SnGe4SSe4 (R3m, rhombohedral); r²SCAN+rVV10; lattice parameter a: 3.936 Å; lattice parameter c: 52.07 Å; crystal density: 5.398 g/cm^3; mean nearest-neighbour (NN) spacing: 2.651 Å
wurtzite HgTe; PET-OMat-S+D3(BJ) (machine-learned potential); V/N: 35.2 Å3/atom [measured: HgTe (F-43m): volume 34.01 Å³/atom (diffraction)]
In3Au3Co3Cu (P3m1, trigonal); LDA; electronic density of states near the Fermi level (within about 0.2 eV): 0.919 states/eV per atom; DOS spin polarization near EF: -44.53 %; maximum site-projected spin moment: 1.227 μ_B
Al5GaP5As (P3m1, trigonal); MS2; CBM effective mass: 0.34 mₑ